Calculated properties

According to PET-OMAD-S (machine-learned potential), NbHfSi2 in Pmmn (remark: without LO-TO splitting) has a highest Γ-point phonon frequency of 380 cm^-1.

According to MACE-MPA-0 (machine-learned potential), L12 MnNi3 in Pm-3m has a volume of 11.4 Å³/atom. In the lab, it shows a volume of 11.60 Å³/atom (diffraction).

According to PET-OMat-S (machine-learned potential), Ti3Hf2C2N3 in I4/mmm (+2.4% biaxial strain in the (001) plane, other dimensions held) has an energy difference ΔE with respect to the unstrained lattice of 22.07 meV per atom and a mean in-plane stress σ∥ (positive = tensile) of 12.64 GPa.

At the PET-OMat-S (machine-learned potential) level, Zr3Hf4C3N4 in I4mm, no. 107 shows a volume of 12.2 Å³/atom.

At the GGA-PBEsol level, NiRu2 in C2/m, no. 12 (-1% biaxial strain in the (001) plane) shows a lattice parameter a of 9.385 Å, a b lattice parameter of 2.635 Å, a c of 6.170 Å, a crystallographic density Dx of 11.70 g/cm^3, a nearest-neighbor distance averaged over all atoms of 2.534 Å and a shortest center-to-vertex distance in the Ru coordination polyhedron of 2.544 Å.

According to LDA, lanthanum oxychloride (LaOCl) in P4/nmm, no. 129 has a low-frequency dielectric constant of 14.2. Measurements on LaOCl (P4/nmm) find a static permittivity of 10.8 (nanostructure, along c).

According to GGA-PBE, orthorhombic tridymite (silica) in C2221, no. 20 (+3% uniaxial strain along [010]) has an electron band mass of 0.56 mₑ. Measurements on SiO2 (amorphous) find an electron mass of 0.5 m_e (film, tunnelling effective mass, thermally grown thin oxide, Fowler-Nordheim tunnelling).

At the PBEsol+D3 level, In3PAsSb in Imm2 (+0.75% biaxial strain in the (001) plane) shows an energy difference ΔE with respect to the unstrained lattice of 0.733 meV per atom and a mean in-plane stress σ∥ (positive = tensile) of 0.522 GPa.

At the GW (G0W0@PBE) level, zinc telluride (ZnTe) in F-43m, no. 216 (at 4 GPa) shows a calculated band gap Eg of 2.18 eV. Experiment gives ZnTe (cubic, F-43m) at ambient pressure a band gap of 2.26 eV (300 K).

According to WC, Al2Ga2SbPAs2 in Aem2, no. 39 has a hole effective mass (harmonic mean over directions) of 0.161 mₑ.

According to PBE+D3(BJ), VMoS4 in P-6m2, no. 187 (-2.4% biaxial strain in the (0001) plane, other dimensions held) has a nearest-neighbor distance averaged over all atoms of 2.351 Å, a shortest center-to-vertex distance in the S coordination polyhedron of 2.320 Å and a longest S bond length in the first coordination shell of 2.381 Å.

At the PET-OMat-S (machine-learned potential) level, InAuSb2 in R3m shows an incompressibility of 43 GPa.

According to GGA-PBE, anti-CdCl2-type caesium oxide (-1.2% biaxial strain in the (0001) plane) has a volume of 37.5 Å³/atom. Measurements on unstrained Cs2O (R-3m) find a volume of 33.10 Å³/atom (diffraction).

At the AM05 level, MgZnO2 in R-3m (-1% uniaxial strain along [0001]) shows an energy difference ΔE with respect to the unstrained lattice of 0.968 meV per atom and a uniaxial stress (tension positive) of -2.580 GPa.

At the GGA-PBEsol level, In2ScAlN4 in P3m1 shows a volume of 13.9 Å³/atom.

According to GGA-PBEsol, Pt2PdNiSi4 in Pm has a volume of 14.1 Å³/atom.

At the GFN1-xTB (tight binding) level, ordered Ge0.25Si0.75 in P21/m, no. 11 (remark: without LO-TO splitting) shows a highest Γ-point phonon frequency of 445 cm^-1. Experiment gives Ge0.25Si0.75 (diamond-type random alloy, Fd-3m) a highest zone-centre phonon of 502 cm⁻¹ (film, 300 K, Raman scattering).

At the r2SCAN+rVV10 level, SnSiSSe3 in P3m1 (remark: doubtful: it includes the strain energy of another functional's geometry) shows an enthalpy of formation of -0.39 eV atom⁻¹.

At the GGA-PBEsol level, SnZrBa2O6 in P4/mmm, no. 123 (-0.5% biaxial strain in the (001) plane) (remark: doubtful) shows a hole effective mass (harmonic mean over directions) of 1.186 mₑ.

At the GGA-PBE level, magnesium selenide (MgSe) in P63mc, no. 186 (+2.4% shear strain between [11-20] and [1-100]) shows a calculated direct gap Eg,dir of 2.498 eV. In the lab, unstrained MgSe (zinc blende, F-43m) shows a band gap of 4.05 eV (300 K).

According to BLYP, Zr3CN2 in C2/m, no. 12 has a DOS within ~0.4 eV of EF of 0.284 states/eV per atom.

At the GGA-PBE level, TiWCN in R3m, no. 160 shows a DOS within ~0.2 eV of EF of 0.335 states/eV per atom and an average band velocity magnitude at EF of 6.364 10⁵ m/s.

According to MACE-MPA-0 (machine-learned potential), a sheet of MoReS4 (+0.5% uniaxial strain along a shortest lattice vector) has an energy difference ΔE with respect to the unstrained lattice of 0.238 meV per atom and a uniaxial stress (tension positive) of 0.499 N/m.

At the GGA-PBE level, ordered PbSe0.25Te0.75 in R-3m, no. 166 (+1.5% uniaxial strain along [11-20]) shows a c of 44.58 Å, a crystallographic density Dx of 7.858 g/cm^3, a nearest-neighbor distance averaged over all atoms of 3.216 Å, a shortest center-to-vertex distance in the Pb coordination polyhedron of 3.131 Å, a longest Pb bond length in the first coordination shell of 3.283 Å and a strain averaged over the two transverse directions of -0.456 %.

According to LDA, alpha-cristobalite GeO2 in P41212 has a lowest Γ-point phonon frequency excluding acoustic modes (imaginary reported as negative) of 84.36 cm^-1.

At the MACE-MPA-0 (machine-learned potential) level, FeMoPBi in P3m1, no. 156 (remark: without LO-TO splitting) shows a highest Γ-point phonon frequency of 346 cm^-1.

According to GGA-PBEsol, Ba2RuPbO6 in P4/mmm has a net spin moment of 0.27 Bohr magnetons per atom.

According to PBE+D3(BJ), 1T-platinum diselenide in P-3m1, no. 164 (remark: without LO-TO splitting) has a highest Γ-point phonon frequency of 217 cm^-1.

According to LDA, ordered LiI0.5Br0.5 in P4/mmm, no. 123 (remark: doubtful) has a hole effective mass (harmonic mean over directions) of 0.919 mₑ.

According to PBEsol+U, titanium orthosilicate (TiSiO4) in P21/c, no. 14 has a volume of 9.2 Å³/atom.

According to LDA, zinc-blende FeO in F-43m (remark: not the ground state) has a volume of 11.1 Å³/atom. Measurements on FeO (R-3m) find a volume of 10.07 Å³/atom (8 K, diffraction).

According to GGA-PBE, tungsten (W) in Im-3m, no. 229 has an incompressibility of 307 GPa. Measurements on it find a bulk modulus of 323.2 GPa (bcc).